Calculated properties

Task: estimate the MACE-MPA-0 (machine-learned potential) result for triclinic CuNb₂O₆ (P-1) (remark: not the ground state).
Answer: volume 13.0 Å³ per atom
Experimentally, CuNb2O6 (Pbcn) has a volume of 11.26 Å³/atom (diffraction).

Task: estimate the SevenNet-l3i5+D3(BJ) (machine-learned potential) result for orthorhombic Sc₂HfO₅ (Cmcm).
Answer: volume 13.5 Å³ per atom

Task: estimate the SevenNet-l3i5 (machine-learned potential) result for orthorhombic Zr₂Co₂Al (Immm).
Answer: volume 16.2 Å³ per atom

Q: What does r²SCAN give for trigonal Zr₂TiRe₈Al (P3m1)?
A: The volume is 16.7 Å³ per atom.

Task: estimate the PET-OMat-S (machine-learned potential) result for ZnHfN2 (R-3m).
Answer: volume 14.0 Å³ per atom

Q: What does GGA-PBEsol give for Y2Sc2CSn2 (I4/mmm)?
A: The volume is 22.3 Å³ per atom.

Task: estimate the r²SCAN result for tetragonal Ag₈In (I4/mmm).
Answer: volume 17.7 Å³ per atom

Task: estimate the PET-OMat-S (machine-learned potential) result for orthorhombic Cd₃Zn₂Se₂Te₃ (Imm2).
Answer: volume 30.9 Å³ per atom

Q: What does MACE-MPA-0 (machine-learned potential) give for orthorhombic Bi₂OS₂ (Cmc2₁) (remark: doubtful: it relaxed to a cell whose proportions differ from the given one's by over 8%)?
A: The volume is 23.7 Å³ per atom.

Task: estimate the PET-OMat-S (machine-learned potential) result for monoclinic Sc₅ZrP₆ (C2/m).
Answer: volume 18.7 Å³ per atom

Q: What does SevenNet-l3i5 (machine-learned potential) give for Nb2VO6 (C2/m)?
A: The volume is 13.2 Å³ per atom.

Q: What does MACE-MPA-0 (machine-learned potential) give for rhombohedral CoPt₂Ni₂ (R3m)?
A: The volume is 13.3 Å³ per atom.

Q: What does PET-OMat-S (machine-learned potential) give for trigonal HfV₈W₃ (P3m1)?
A: The volume is 14.8 Å³ per atom.

Q: What does GGA-PBEsol give for monoclinic MgCdZn₂Te₄ (Cm)?
A: The volume is 30.8 Å³ per atom.

Task: estimate the GGA-PBEsol result for Ga4Al3In3P4Sb6 (Cm).
Answer: volume 26.7 Å³ per atom

Task: estimate the DFT-LDA result for Cs2ZnCl5 (P4/mmm).
Answer: volume 27.9 Å³ per atom